Q: What does GGA-PBEsol give for a neutral Ta-on-Mo antisite in TaMoN2 [P-6m2] (36-atom cell)?
A: The density of states within about 0.4 eV of the Fermi energy is 0.399 states/eV per atom.

Task: estimate the PET-MAD-S 1.6 (machine-learned potential) result for the (11-20) surface of Pb4SnSe5 [R-3m] (6.6 Å film).
Answer: surface energy 0.5 J/m^2

Task: estimate the HSE06@PBE result for a (11-20) thin film of AlBN2 (~9 Å thick ({110} of the parent cubic lattice), outermost N replaced by P).
Answer: calculated E_gap 2.9 eV

Task: estimate the PBE+D3(BJ) result for Sb replacing W (next to 3 S and 3 Te) in ordered W0.5Mo0.5S1.5Te0.5 [P3m1, No. 156] (1 of 6 replaced) (remark: doubtful).
Answer: total magnetic moment per cell 0.116 μ_B and maximum local spin moment 0.027 μ_B

Task: estimate the rVV10 result for a sheet of SnMgTiTe4 [R3m] (2 layers).
Answer: cleavage energy Ecl 0.5 J/m^2

Task: estimate the HSE06 hybrid DFT result for titanium orthosilicate (TiSiO4) [P21, No. 4].
Answer: calculated lowest direct bandgap 5.888 eV

Q: What does SevenNet-0 (machine-learned potential) give for ordered Na0.5Li0.5TaO3 [R3, No. 146]?
A: The bulk modulus B0 is 70 GPa.

Task: estimate the PW91 result for wurtzite CdTe [P63mc].
Answer: calculated E_gap 0.6 eV
Experimentally, CdTe (P63mc) has a band gap of 1.47 eV (film, UV-Vis absorption).

Q: What does r2SCAN+SOC give for the PTaC2(11-20) surface [R3m, No. 160] (6.1 Å thick film)?
A: The calculated lowest direct bandgap is 0.485 eV.

Q: What does HSEsol give for the ordered Si0.5Ge0.5(001) surface [Pnma, No. 62] (H-passivated thin film, t = 10.3 Å)?
A: The calculated E_gap is 1.3 eV.
Experiment gives Si0.5Ge0.5 (alloy, amorphous) an optical gap of 1.45 eV (film, hydrogenated a-Si,Ge:H, about 50 at.% Ge, glow discharge, Tauc plot).

Task: estimate the PBE+D3 result for a (110) thin film of CuAl (roughly 10 Å in thickness, outermost Al sites occupied by Au).
Answer: calculated E_gap 0.0 eV

Q: What does r2SCAN meta-GGA give for ordered Ge0.25Si0.75 [P-4m2, No. 115]?
A: The calculated maximum gap around the Fermi energy is 0.557 eV and the calculated energy gap between occupied and unoccupied states is 0.557 eV.

Q: What does HSE06@PBE give for Ag replacing Na in ordered Na0.5Li0.5AlO2 [C2/m, No. 12] (1 of 4 replaced)?
A: The calculated maximum gap around the Fermi energy is 5.091 eV and the calculated energy gap between occupied and unoccupied states is 5.091 eV.

Task: estimate the rev-vdW-DF2 result for Bi replacing Te (site 3 of 6) in ordered MoSe0.5Te1.5 [Pm, No. 6] (16.7% Bi doping).
Answer: density of states within about 0.4 eV of the Fermi energy 0.457 states/eV per atom

Task: estimate the HSE06 hybrid DFT result for the ordered MgS0.8Te0.2(100) surface [I-4m2, No. 119] (6.2 Å thick film).
Answer: calculated E_gap 2.7 eV

Q: What does PET-OMat-S+D3(BJ) (machine-learned potential) give for B2SbP [P-4m2]?
A: The highest phonon frequency at q = 0 for the cell used in the calculation is 746.2 cm-1 and the energy of mixing ΔE_mix (reference states: BP and BSb, both in space group F-43m) is 137.8 meV per atom.